r2SCAN gives Zr$_3$GeB$_4$ (space group P-6m2) an E$_f$ of -0.95 eV per atom. Experiment gives ZrTiO4 (orthorhombic alpha-PbO2 type, disordered, Pbcn) a formation enthalpy of -2015 kJ/mol (powder, 298 K, oxide-melt solution calorimetry with tabulated oxide enthalpies). HSE06 predicts that ZrTiO$_4$ (space group P2/c) has an E$_f$ of -3.38 eV per atom. r2SCAN predicts that Lu$_3$O$_4$F (space group C2) has an E$_f$ of -3.84 eV per atom. Experiment gives BeO (P63mc) a formation enthalpy of -599 kJ/mol (298 K). r2SCAN gives zinc-blende BeO an E$_f$ of -2.96 eV per atom. HSE06+D3 gives RhTeI (space group R3m) an E$_f$ of -0.51 eV per atom. r2SCAN+rVV10 predicts that Sb$_3$Te$_2$ (space group R-3m) has an E$_f$ of -0.05 eV per atom. r2SCAN gives SrZnO2 (space group Pnma) an E$_f$ of -2.32 eV per atom. Experiment gives MgTe (phase not stated) a formation enthalpy of -50 kcal/mol, or -1.08 eV/atom (298 K). r2SCAN+rVV10 gives MgTe (space group Pnnm) an E$_f$ of -0.99 eV per atom. r2SCAN predicts that Zr7NbMo (space group R3) has an E$_f$ of 0.04 eV per atom. r2SCAN gives BaCu$_9$Zn$_4$ (space group I4/mcm) an E$_f$ of -0.10 eV per atom. Experimentally, Be2SiO4 (R-3) has a formation enthalpy of -2117 kJ/mol (298 K). r2SCAN gives Be$_2$SiO$_4$ (space group Pc) an E$_f$ of -2.94 eV per atom. r2SCAN predicts that AgSe (space group Pbca) has an E$_f$ of -0.08 eV per atom. r2SCAN+rVV10 predicts that Sb2TeS2 (space group Pnma) has an E$_f$ of -0.23 eV per atom. r2SCAN gives HfPd$_8$ (space group I4/mmm) an E$_f$ of -0.46 eV per atom. r2SCAN predicts that Li$_2$AsP (space group P2$_1$/c) has an E$_f$ of -0.58 eV per atom. PBEsol predicts that Y$_4$ZrRuRhN (space group C2) has an E$_f$ of -0.79 eV per atom. r2SCAN+U gives CeTiO$_4$ (space group I4$_1$/amd) an E$_f$ of -3.47 eV per atom. As measured, CaV2O6 (C2/m) has a formation enthalpy of -2330 kJ/mol (298 K). r2SCAN+U predicts that CaV$_2$O$_6$ (space group C2/c) has an E$_f$ of -2.67 eV per atom. SCAN gives IrSbTe (space group P2$_1$3) an E$_f$ of -0.51 eV per atom. r2SCAN gives MgZrH$_4$ (space group P4/mmm) an E$_f$ of -0.41 eV per atom. r2SCAN+U predicts that P2-NaCoO$_2$ (space group P6$_3$/mmc) has an E$_f$ of -1.52 eV per atom. PBE0 gives RaF2 (space group Fm-3m) an E$_f$ of -3.94 eV per atom. Experimentally, SrAl2O4 (P21) has a formation enthalpy of -2325 kJ/mol, or -3.442 eV/atom (298 K, Barin's thermochemical tables). r2SCAN gives α-SrAl$_2$O$_4$ an E$_f$ of -3.32 eV per atom. r2SCAN+rVV10 gives MgHgSn (space group F-43m) an E$_f$ of -0.02 eV per atom. As measured, USi2 (I41/amd) has a formation enthalpy of -131 kJ/mol, or -0.451 eV/atom (direct-reaction calorimetry). r2SCAN gives USi2 (space group I41/amd) an E$_f$ of -0.42 eV per atom. r2SCAN predicts that CaHf(BO3)2 (space group R-3) has an E$_f$ of -3.21 eV per atom. r2SCAN predicts that Cu$_3$Cd$_2$Zn (space group P6$_3$/mmc) has an E$_f$ of -0.05 eV per atom. HSEsol gives CdZnP$_4$ (space group Pc) an E$_f$ of -0.23 eV per atom. r2SCAN gives BePtS$_2$ (space group P4$_2$/mmc) an E$_f$ of -0.83 eV per atom. r2SCAN gives Ca2LuO2N (space group I4/mmm) an E$_f$ of -2.79 eV per atom. PBEsol gives ThBiSb (space group I4/mmm) an E$_f$ of -0.68 eV per atom. r2SCAN gives ErNbRuOs (space group F-43m) an E$_f$ of -0.37 eV per atom.